Simulation summary

At the mBJ level, neutral Sn on the Si site (Sn_Si) in ordered Sn₀.₂Si₀.₈C (I4̄) (calculated in a cell of 30 atoms) shows a theoretical largest spacing between adjacent energy levels near the Fermi level of 2.391 eV and a theoretical HOMO-LUMO energy gap ΔEHL of 2.391 eV. At the PBEsol+D3(BJ) level, zinc-blende indium phosphide (110) (film 4.2 angstroms in thickness) shows an E_vac − E_CBM of 3.72 eV. Experiment gives it an electron affinity of 4.4 eV ((110) face, derived from the photoelectric threshold). At the PBE+D3(BJ) level, S substituting for Br in RuIrBr6 (P-31m) (1 in 18) shows a lattice parameter a of 6.422 Å, a c lattice constant of 5.897 Å, an average bond length at the dopant site (2 nearest neighbors) of 2.233 Å and a relative change in mean atomic volume of -0.914 %. At the PBE+D3(BJ) level, a 2D sheet of BiSbTe₃ (C2/m) (number of layers: 1) shows a valence band maximum below the vacuum level of 5.10 eV. According to PBEsol, the (112̄0) face of ZnSiN₂ (zinc silicon nitride) (R3m) (film 9.2 angstroms in thickness) has an average nearest-neighbor distance ⟨dNN⟩ of 1.759 Å, a z_max − z_min of the slab's atomic positions of 8.430 Å and a minimum interatomic distance of 1.639 Å. At the MACE-MPA-0 (machine-learned potential) level, TiPd₂Ag (Pmmn) shows a K0 of 147 GPa. At the r2SCAN level, the (100) surface of Pb3Sn2SeTe4 (I4mm) (4.5 Å film) (remark: doubtful: it includes the strain energy of another functional's geometry) shows a surface formation energy of 0.18 J m⁻². At the PBE level, Cu₃Al₄ (C2/m) shows a density of states N(E) averaged over approximately EF ± 0.4 eV of 0.341 states/eV per atom. According to PBEsol, TiMoN₂ (101̄0) (P3̄m1) (film 9.8 angstroms in thickness) has an average nearest-neighbor distance ⟨dNN⟩ of 2.075 Å, a z_max − z_min of the slab's atomic positions of 8.592 Å and a minimum interatomic distance of 1.967 Å. According to PBEsol, C substituting for N (next to 2 Ge and 2 Si) in Ge3Si3N8 (R-3m) (3.12% C) has a net spin magnetisation per cell of 1 Bohr magnetons and a maximum local spin moment of 0.275 Bohr magnetons. At the WC level, a neutral C vacancy (V_C) (next to 3 Hf and 3 Ta) in HfTaNbC₃ (P3m1) (24-site supercell, all Δμ = 0 relative to the elemental phases) (remark: doubtful: it includes the strain energy of another functional's geometry) shows a ΔEf of 1.20 eV. At the optB88-vdW level, Re substituting for Mo in W2MoSi6 (C222) (1 in 4) (remark: doubtful: it includes the strain energy of another functional's geometry) shows a substitution energy of 1.29 eV. According to LDA, rock-salt hafnium nitride (001) (Fm3̄m) (film 13.5 angstroms in thickness) has a surface formation energy of 1.87 J m⁻². At the r2SCAN level, a substitutional B impurity at the C site (B_C) (site 3 of 3) in ZrTa₄C₅ (R3̄m) (doped with 20% boron) shows a density of states N(E) averaged over approximately EF ± 0.4 eV of 0.279 states/eV per atom. At the r2SCAN level, V₂TaNbO₈ (C222) shows a volume per atom of 12.2 A^3/atom. At the r2SCAN level, a neutral N vacancy (V_N) (site 1 of 4) in AlBN₂ (R3m) (calculated in a cell of 32 atoms) shows a net spin magnetisation per cell of 0.998 Bohr magnetons and a maximum local spin moment of 0.110 Bohr magnetons.